Within TM, Cu2Cr3TaS8 in R-3m (spins up-up-down) is found to have a magnetic moment per atom of 0.21 μ_B/atom.

Within PET-OMat-S (machine-learned potential), Sc2Si3Ge in Pm is found to have a volume of 17.3 Å³ per atom.

Within r2SCAN-L, SnAsS3 in R-3 is found to have a hole eff. mass (directional harmonic avg.) of 0.815 mₑ.

Within optB88-vdW, TaAu2 in Immm is found to have a volume of 17.5 Å³ per atom.

Within SevenNet-l3i5+D3(BJ) (machine-learned potential), Kr in P63/mmc is found to have a volume of 51.0 Å³ per atom.

Within GGA-PBEsol, Si in C2/m (+2.4% biaxial strain in the (010) plane) is found to have a volume of 21.6 Å³ per atom. Experiment gives unstrained Si (Fd-3m) a volume of 20.02 Å³/atom (298 K, diffraction).

β-WP2 (sheared by +1.2% between the [100] and [001] axes) was studied in GGA-PBEsol, where its calculated Eg equals 0.00 eV. Measurements on unstrained WP2 (Cmc21) find a band gap of 0 eV (a metal, no gap).

Within PET-OMat-S (machine-learned potential), OsCuO3 in R-3 (remark: doubtful: it relaxed to a cell whose proportions differ from the given one's by over 8%) is found to have a lowest optical-branch frequency at the BZ center (negative for an imaginary mode) of -103.3 cm⁻¹.